Compound  Symmetry  System  Functional  Remark  Result  measured
C₁₀H₄O₂Se₄  P-1  -  LDA  doubtful: it includes the strain energy of another functional's geometry  formation energy -0.03 eV per atom  -
PbMgZnSe3  P3m1  -  B3LYP  -  computed band gap 2.25 eV  -
K₃Ag₂AuAs₂  C2/m  -  PBEsol  -  volume 26.8 Å³ per atom  -
TaMnRhPt  Pmmm  ↑↑ spin arrangement  PBEsol  -  volume 14.2 Å³ per atom  -
ordered Al₀.₅Ga₀.₅  Cmcm  -  SG4  doubtful  density of states within about 0.2 eV of the Fermi level 0.527 states/eV per atom; mean Fermi velocity 10.58 10⁵ m/s  -
Cr3Fe  Pm-3n  -  PBEsol+SOC  doubtful  computed band gap 0.00 eV  -
GeSc2Se2Te2  R-3m  -  r2SCAN  -  density 4.547 g/cm³; mean distance to the nearest neighbour 2.674 Å; lattice constant a 3.861 Å; lattice constant c 48.85 Å; mean distance from the Sc site to its 6 nearest neighbours 3.220 Å  -
SrBaSb  I4/mmm  -  PBEsol  -  formation energy -0.87 eV per atom  -
Cs₂CrOBr₅  I4mm  -  PBEsol  doubtful  electron effective mass 6.05 electron masses  -
IrSnSe4  P2/m  on the lattice of IrSnS4  r2SCAN+D3(BJ)-ATM  -  computed band gap 0.00 eV  -
Cs4KCuO2S  P4/mmm  -  SevenNet-l3i5 (machine-learned potential)  -  lowest optical phonon at the zone centre (negative if imaginary) -48.37 cm⁻¹  -
Mg2CrN3  C2/c  -  PBEsol+DMFT  -  largest lasting moment of a d shell in the paramagnet 1.022 μB; largest instantaneous moment of a d shell 1.925 μB; mass enhancement of the quasiparticles 3.336  -
N  Immm  at 1.5 GPa  rev-vdW-DF2  -  computed smallest direct gap 7.019 eV  N2 (Pa-3): optical gap = 8.5 eV (film, 6 K, VUV absorption)
HfTiSnS₆  Cm  -  r2SCAN+D3(BJ)  -  volume 21.6 Å³ per atom  -
C10H10Cl2HgN6O2  P-1  at 4.5 GPa  r2SCAN+D3(BJ)  -  lowest optical phonon at the zone centre (negative if imaginary) 25.70 cm⁻¹  -
ordered Sn₀.₅Ge₀.₅Pb₂  Cm  P = 4 GPa  OFR2  -  density of states within about 0.2 eV of the Fermi level 0.178 states/eV per atom  -
GeSe2  I-42d  -1% biaxial strain in the (110) plane  HSE06  -  lattice constant a 6.011 Å; lattice constant c 9.422 Å; density 4.499 g/cm³; mean distance to the nearest neighbour 2.366 Å; shortest distance from Ge to its first shell of neighbours 2.366 Å; longest distance from Ge to its first shell of neighbours 2.367 Å  unstrained GeSe2 (I-42d): a = 5.731, c = 9.691 Å (powder X-ray diffraction); unstrained GeSe2 (orthorhombic): density = 4.345 g/cm³
NaSrTiBiO₆  F-43m  -  r2SCAN  -  volume 12.9 Å³ per atom  -
NaLiBeGeSe₄  I-4  +1% [001] uniaxial strain, lateral dimensions fixed  revTPSS  -  electron effective mass 0.70 electron masses  -
Mo₂WN  P6₃/mmc  -  PBEsol  -  density of states within about 0.2 eV of the Fermi level 0.680 states/eV per atom  -
Pb₂HfTiO₆  Fm-3m  -  QSGW  -  computed smallest direct gap 4.138 eV  -
Bi₂SbS₄  Imma  -1% strain applied along the [100] axis  PET-OMat-S (machine-learned potential)  -  volume 27.1 Å³ per atom  -
RbF  Fm-3m  lattice fixed to that of CsF  GW (G0W0 from PBE)  -  computed smallest direct gap 8.371 eV  unstrained RbF (rock salt, Fm-3m): band gap = 10.3 eV (mostly low-temperature values)
HfVCoSi₂  I-4m2  lattice fixed to that of HfZrCoSi₂  LDA  -  magnetic moment 0.50 μB per atom  -
TiMn₂S₆  P-3m1  -  rev-vdW-DF2  -  lattice constant a 3.346 Å; lattice constant c 16.29 Å; density 3.682 g/cm³; mean distance to the nearest neighbour 2.356 Å  -
C₄O₂S₄  P2₁/c  P = 1.5 GPa  rVV10  doubtful  electron effective mass 3.60 electron masses  -
cubic perovskite KNbO₃  -  P = 4 GPa  DD-r2SCANH  -  computed smallest direct gap 4.063 eV  -
Nb2FeZn  P4/mmm  -  MACE-MPA-0 (machine-learned potential)  without LO-TO splitting  highest zone-center phonon 210 cm⁻¹  -
Zn₂Al₂N₂SO  Pm  -  PBE0-1/3  -  computed smallest direct gap 3.464 eV  -
Ge₄Si₃C  R3m  -3% biaxial strain parallel to (11-20)  PBEsol  -  density of states within about 0.2 eV of the Fermi level 0.080 states/eV per atom; energy relative to the unstrained cell 21.98 meV/atom; mean in-plane stress, positive in tension -6.285 GPa  -
FeS  P-6m2  -  PET-OMat-S (machine-learned potential)  not the ground state  bulk modulus 114 GPa  FeS (phase not stated): bulk modulus = 73 GPa
HfSn2S2Se4  Cm  +2.4% uniaxial strain along [010], other dimensions held  HSE06+D3  -  mean distance to the nearest neighbour 2.629 Å; shortest distance from Sn to its first shell of neighbours 2.596 Å; longest distance from Sn to its first shell of neighbours 2.734 Å  -